First-principles data

Q: What does PET-MAD-S 1.6 (machine-learned potential) give for rhombohedral Ag2Cu2Al (No. 160)?
A: The C44 is 30.78 GPa and the VRH Poisson's ratio is 0.346.

In the lab, Sn3N4 (Fd-3m) shows a Vickers hardness of 11 GPa (load 1 N).
Task: estimate the PBE result for β-Sn3N4 (remark: doubtful).
Answer: C44 32.47 GPa, VRH Poisson's ratio 0.357, empirically estimated Vickers hardness 5.019 GPa, polycrystalline P-wave velocity 5.101 km/s, transverse elastic wave velocity in the polycrystal 2.406 km/s and Debye temperature from elastic wave velocities 313.4 K

Q: What does SevenNet-l3i5+D3(BJ) (machine-learned potential) give for rhombohedral AlInO3 (No. 161)?
A: The C44 is 89.82 GPa, the largest normal-mode wavenumber at the simulation cell's Brillouin-zone center is 689.3 cm⁻¹, the VRH Poisson's ratio is 0.264, the polycrystalline P-wave velocity is 7.051 km/s, the transverse elastic wave velocity in the polycrystal is 3.993 km/s and the Debye temperature from elastic wave velocities is 606.9 K.

Q: What does MACE-MPA-0 (machine-learned potential) give for rhombohedral ZnSiN2 (No. 160)?
A: The C44 is 68.48 GPa.

Task: estimate the PET-MAD-S 1.6+D3(BJ) (machine-learned potential) result for hexagonal ordered In0.5Ga0.5Se (No. 186).
Answer: C44 8.88 GPa

Task: estimate the PBE result for GaAlPSb (P3m1).
Answer: C44 25.95 GPa, VRH Poisson's ratio 0.258, empirically estimated Vickers hardness 4.847 GPa, polycrystalline P-wave velocity 4.934 km/s, transverse elastic wave velocity in the polycrystal 2.818 km/s and Debye temperature from elastic wave velocities 316.3 K

Task: estimate the SevenNet-l3i5 (machine-learned potential) result for rhombohedral MgZnSn2O6 (No. 146).
Answer: C44 41.82 GPa, largest normal-mode wavenumber at the simulation cell's Brillouin-zone center 596.9 cm⁻¹, VRH Poisson's ratio 0.323, polycrystalline P-wave velocity 6.039 km/s, transverse elastic wave velocity in the polycrystal 3.085 km/s and Debye temperature from elastic wave velocities 451.6 K

Task: estimate the PET-OMAD-S (machine-learned potential) result for tetragonal Mg2SnSiN4 (No. 82).
Answer: C44 113.1 GPa, VRH Poisson's ratio 0.293, polycrystalline P-wave velocity 7.529 km/s, transverse elastic wave velocity in the polycrystal 4.070 km/s and Debye temperature from elastic wave velocities 586.7 K

Q: What does PET-OMat-S (machine-learned potential) give for Ta3NbV2N6 (P-6)?
A: The C44 is 162.4 GPa, the largest normal-mode wavenumber at the simulation cell's Brillouin-zone center is 712.2 cm⁻¹, the ΔH_mix relative to TaNbN2 (P-6) and TaVN2 (P-6) is 6.645 meV/atom, the VRH Poisson's ratio is 0.279, the polycrystalline P-wave velocity is 6.911 km/s and the transverse elastic wave velocity in the polycrystal is 3.827 km/s.

Q: What does PBEsol give for rhombohedral CdHgSTe (No. 160) (remark: doubtful)?
A: The C44 is 11.93 GPa, the VRH Poisson's ratio is 0.376, the polycrystalline P-wave velocity is 3.141 km/s, the transverse elastic wave velocity in the polycrystal is 1.400 km/s and the Debye temperature from elastic wave velocities is 152.1 K.

Q: What does GFN1-xTB (tight binding) give for tetragonal ordered Si0.75Ge0.25 (No. 115)?
A: The C44 is 52.38 GPa.

Task: estimate the SevenNet-l3i5 (machine-learned potential) result for rhombohedral InGaSbP (No. 160).
Answer: C44 22.02 GPa, VRH Poisson's ratio 0.263, polycrystalline P-wave velocity 3.939 km/s, transverse elastic wave velocity in the polycrystal 2.235 km/s and Debye temperature from elastic wave velocities 243.4 K

Task: estimate the PBEsol result for PbCdTe2 (R-3m).
Answer: C44 23.76 GPa

Q: What does PET-MAD-S 1.6 (machine-learned potential) give for rhombohedral ordered GaP0.6As0.4 (No. 160)?
A: The C44 is 40.01 GPa.

Q: What does PET-OMAD-S (machine-learned potential) give for rhombohedral InGa2Al2Sb5 (No. 160)?
A: The C44 is 21.99 GPa.

Task: estimate the PET-OMAD-S+D3(BJ) (machine-learned potential) result for Sn2Ge2S7Se (P3m1).
Answer: C44 15.36 GPa, largest normal-mode wavenumber at the simulation cell's Brillouin-zone center 378.1 cm⁻¹ and ΔH_mix relative to Sn4S7Se (P3m1) and Ge4S7Se (P3m1) 34.08 meV/atom

Task: estimate the SevenNet-0 (machine-learned potential) result for rhombohedral Cs6OBr3Cl (No. 167).
Answer: C44 4.74 GPa, largest normal-mode wavenumber at the simulation cell's Brillouin-zone center 183.5 cm⁻¹, ΔH_mix relative to Cs6OCl4 (R-3c) and Cs6OBr4 (R-3c) -6.691 meV/atom, VRH Poisson's ratio 0.299, polycrystalline P-wave velocity 2.181 km/s and transverse elastic wave velocity in the polycrystal 1.167 km/s

Task: estimate the MACE-MPA-0 (machine-learned potential) result for TiSiC2 (P63mc).
Answer: C44 52.73 GPa, VRH Poisson's ratio 0.340, polycrystalline P-wave velocity 8.411 km/s, transverse elastic wave velocity in the polycrystal 4.145 km/s and Debye temperature from elastic wave velocities 607.7 K

Task: estimate the PET-OMat-S (machine-learned potential) result for rhombohedral Mg2BeCd2Te5 (No. 160).
Answer: C44 12.36 GPa, VRH Poisson's ratio 0.335, polycrystalline P-wave velocity 3.435 km/s, transverse elastic wave velocity in the polycrystal 1.713 km/s and Debye temperature from elastic wave velocities 178.7 K

Q: What does PBE give for trigonal In3Ga3PAs5 (No. 156) (remark: doubtful)?
A: The C44 is 25.58 GPa, the VRH Poisson's ratio is 0.286 and the empirically estimated Vickers hardness is 4.121 GPa.

Q: What does SevenNet-0 (machine-learned potential) give for trigonal NbMo2 (No. 164)?
A: The C44 is 38.68 GPa.

Task: estimate the PET-OMat-S (machine-learned potential) result for PdNiIn3 (P3m1).
Answer: C44 41.94 GPa, VRH Poisson's ratio 0.311, polycrystalline P-wave velocity 4.014 km/s, transverse elastic wave velocity in the polycrystal 2.102 km/s and Debye temperature from elastic wave velocities 260.1 K

Task: estimate the PET-OMat-S (machine-learned potential) result for Zr3SiC4 (P63mc).
Answer: C44 79.31 GPa and largest normal-mode wavenumber at the simulation cell's Brillouin-zone center 723.7 cm⁻¹

Q: What does PET-OMat-S (machine-learned potential) give for hexagonal NbVN2 (No. 174)?
A: The C44 is 161.9 GPa and the largest normal-mode wavenumber at the simulation cell's Brillouin-zone center is 686.5 cm⁻¹.

Task: estimate the SevenNet-0 (machine-learned potential) result for trigonal AlIn3C2O2 (No. 156).
Answer: C44 36.49 GPa, largest normal-mode wavenumber at the simulation cell's Brillouin-zone center 727.6 cm⁻¹ and VRH Poisson's ratio 0.430

Q: What does PBEsol give for Ga2PSb (I-42d)?
A: The C44 is 52.23 GPa, the largest normal-mode wavenumber at the simulation cell's Brillouin-zone center is 353.1 cm⁻¹, the VRH Poisson's ratio is 0.244, the empirically estimated Vickers hardness is 6.160 GPa, the polycrystalline P-wave velocity is 4.872 km/s and the transverse elastic wave velocity in the polycrystal is 2.835 km/s.

Q: What does SevenNet-l3i5 (machine-learned potential) give for rhombohedral InAlGa2O6 (No. 146)?
A: The C44 is 69.71 GPa, the largest normal-mode wavenumber at the simulation cell's Brillouin-zone center is 647.3 cm⁻¹, the ΔH_mix relative to InGa3O6 (R3) and InAl3O6 (R3) is -0.226 meV/atom, the VRH Poisson's ratio is 0.310, the polycrystalline P-wave velocity is 7.029 km/s and the transverse elastic wave velocity in the polycrystal is 3.686 km/s.

Task: estimate the PBEsol result for rhombohedral InGaO3 (No. 161).
Answer: C44 65.96 GPa, VRH Poisson's ratio 0.312, polycrystalline P-wave velocity 6.285 km/s, transverse elastic wave velocity in the polycrystal 3.283 km/s and Debye temperature from elastic wave velocities 491.3 K

Task: estimate the PET-MAD-S 1.6 (machine-learned potential) result for tetragonal LaPdRuSn2 (No. 119).
Answer: C44 25.41 GPa

Q: What does PET-OMAD-S (machine-learned potential) give for AgCuZn3 (P3m1)?
A: The C44 is 24.10 GPa.

Task: estimate the PBE result for rhombohedral In3Al2PAs4 (No. 160).
Answer: C44 26.75 GPa, VRH Poisson's ratio 0.272, empirically estimated Vickers hardness 4.636 GPa, polycrystalline P-wave velocity 4.628 km/s, transverse elastic wave velocity in the polycrystal 2.590 km/s and Debye temperature from elastic wave velocities 288.1 K

Task: estimate the PET-OMAD-S+D3(BJ) (machine-learned potential) result for rhombohedral BiSbSTe2 (No. 160).
Answer: C44 34.52 GPa and VRH Poisson's ratio 0.300